DFT results

When rock salt LaP (Fm-3m) is calculated with r²SCAN, the bulk modulus B is 76 GPa. As measured, it has a bulk modulus of 67 GPa.
We ran r²SCAN on MgAl2 (Fd-3m) and found that its bulk modulus B is 69 GPa.
When trigonal Cu6CdZn5 (P-3m1) is calculated with r²SCAN, the bulk modulus B is 125 GPa.
When rhombohedral NiSnO3 (R-3) is calculated with r²SCAN+rVV10, the bulk modulus B is 190 GPa.
We ran r²SCAN+rVV10 on rhombohedral NaMgBr3 (R-3) and found that its bulk modulus B is 28 GPa.
When AlAsO4 (Cmmm) is calculated with r²SCAN, the bulk modulus B is 237 GPa. In the lab, AlAsO4 (low-quartz type, P3121) shows a bulk modulus of 36 GPa (single crystal, single-crystal X-ray diffraction in diamond-anvil cell).
When L12 Cu3Zn is calculated with r²SCAN, the bulk modulus B is 149 GPa.
When tetragonal Rb4Bi4O11F (I4/mmm) is calculated with r²SCAN+rVV10, the bulk modulus B is 113 GPa.
When matlockite-type BiOCl is calculated with r²SCAN+rVV10, the bulk modulus B is 61 GPa. In the lab, BiOCl (P4/nmm) shows a bulk modulus of 54 GPa (nanostructure, high-pressure X-ray diffraction).
When monoclinic MgSb2 (P2_1/c) is calculated with r²SCAN+rVV10, the bulk modulus B is 37 GPa.
When BaSnO2 (P21/c) is calculated with r²SCAN, the bulk modulus B is 52 GPa.
When SrBiO2I (Pnma) is calculated with r²SCAN+rVV10, the bulk modulus B is 45 GPa.
When Na2NbSe3 (C2/m) is calculated with r²SCAN+rVV10, the bulk modulus B is 45 GPa.
We ran r²SCAN on PbGe5O12 (P-31m) and found that its bulk modulus B is 218 GPa.
We ran r²SCAN+rVV10 on tetragonal NaLiZnGeSe4 (I-4) and found that its bulk modulus B is 34 GPa.
We ran r²SCAN+U on orthorhombic CaNpO4 (Cmmm) and found that its bulk modulus B is 115 GPa.
We ran r²SCAN on tetragonal Gd2Au4O9 (P4_2/mnm) and found that its bulk modulus B is 92 GPa.
When CuInSn2S4 (P21/c) (no spin) is calculated with r²SCAN+rVV10, the bulk modulus B is 44 GPa.
When spinel MnFe2O4 (Fd-3m) is calculated with r²SCAN+U, the bulk modulus B is 172 GPa. When it is measured, the bulk modulus is 185 GPa (spinel).
When orthorhombic LuRuSi3 (Cmmm) is calculated with r²SCAN, the bulk modulus B is 103 GPa.
When Na5Cr3O6 (R-3m) is calculated with r²SCAN, the bulk modulus B is 78 GPa.
We ran r²SCAN+rVV10 on rhombohedral InSiAsSe (R3m) and found that its bulk modulus B is 32 GPa.
We ran r²SCAN+rVV10 on rhombohedral Mg2AgB2 (R-3m) and found that its bulk modulus B is 101 GPa.
When tetragonal NiSi3P4 (I-42m) is calculated with r²SCAN, the bulk modulus B is 116 GPa.
When trigonal Zn2CoMn9N12 (P-3m1) is calculated with r²SCAN, the bulk modulus B is 225 GPa.
When BaLaO2 (R-3m) is calculated with r²SCAN, the bulk modulus B is 96 GPa.
We ran GGA-PBEsol on orthorhombic Li2In3Ge3 (Imm2) and found that its bulk modulus B is 47 GPa.
When cubic CsTlNi2Cr3O12 (P2_13) is calculated with r²SCAN+U, the bulk modulus B is 56 GPa.
We ran r²SCAN+rVV10 on tetragonal ordered Cd0.5Zn0.5GeAs2 (I-4) and found that its bulk modulus B is 68 GPa.
When tetragonal NbMoN (I4_1md) is calculated with r²SCAN, the bulk modulus B is 283 GPa.
When cubic ZrV2O7 (Pa-3) is calculated with r²SCAN, the bulk modulus B is 77 GPa. Experiment gives ZrV2O7 (Pa-3) a bulk modulus of 17 GPa (high-pressure synchrotron X-ray powder diffraction).
When cubic HfPtSb (F-43m) is calculated with r²SCAN+rVV10, the bulk modulus B is 141 GPa.